Computed values

α-quartz SiO2 (P3221), -1% biaxial strain in the (0001) plane / PET-OMAD-S (machine-learned potential) / E(ε) − E(0): 0.666 meV/atom / ⟨σ∥⟩ (tension positive): -0.826 GPa
Al3B4N7 (Cm) / rVV10 / softest optical mode frequency at q = 0 (negative if unstable): -111.7 cm-1
ordered In0.5Ga0.5S0.25Se0.75 (P3m1), +2.4% biaxial strain in the (0001) plane, other dimensions held / PBE+D3(BJ) / calculated minimum direct band gap: 0.353 eV
rhombohedral Bi2Se3 (R-3m), +0.8% biaxial strain in the (0001) plane / GFN1-xTB (tight binding) / volume per atom: 25.8 A^3/atom [experiment: unstrained Bi2Se3 (R-3m): volume 28.38 Å³/atom (diffraction)]
HfMnO6Sr2 (I4/m) / DFT-LDA / largest local spin magnetic moment μ_spin: 2.350 Bohr magnetons
ordered In0.5Ga0.5N (Pmc2_1), -0.5% uniaxial strain along [001] / GFN1-xTB (tight binding) / volume per atom: 14.8 A^3/atom
BaO6PbTi2 (Amm2) / WC / reciprocal of the direction-averaged inverse hole effective mass: 0.620 m₀
defect chalcopyrite CdGa2Se4 (I-4), -1.5% biaxial strain in the (001) plane, other dimensions held / HSE06@PBE / calculated minimum direct band gap: 2.143 eV [experiment: unstrained CdGa2Se4 (thiogallate, I-4): smallest direct gap 2.32 eV (300 K, allowed transition, optical)]
YCo9In2 (P4/mbm) / GGA-PBE / magnetic moment: 0.98 μB per atom
ordered In0.2Ga0.4Al0.4As (I-4m2), +3% biaxial strain in the (001) plane, other dimensions held / PBE+D3(BJ) (remark: doubtful: the gap is so narrow that the bands may be inverted) / reciprocal of the direction-averaged inverse hole effective mass: 0.062 m₀
Al7Co (Cmmm) / EAM (force field) / bulk modulus K: 86 GPa
Ca2NbO6Sc (P4/mmm) / GGA-PBE (remark: doubtful) / conduction-band effective mass: 0.43 m₀
F2Fe (P4_2/mnm) / GGA-PBEsol (remark: not the ground state) / volume per atom: 11.7 A^3/atom [experiment: volume 12.16 Å³/atom (diffraction)]
Fe2Ni3 (P-3m1) / revTPSS / DOS near EF (about ±0.2 eV): 1.083 states/eV per atom / spin polarisation near the Fermi level: -69.33 % / largest local spin magnetic moment μ_spin: 2.585 Bohr magnetons
Al2PAs (R3m) / GGA-PBEsol (remark: without LO-TO splitting) / highest phonon wavenumber at q = 0 (without LO–TO splitting): 417 cm-1
Bi2K (Fd-3m) / GGA-PBEsol (remark: doubtful) / DOS near EF (about ±0.2 eV): 0.618 states/eV per atom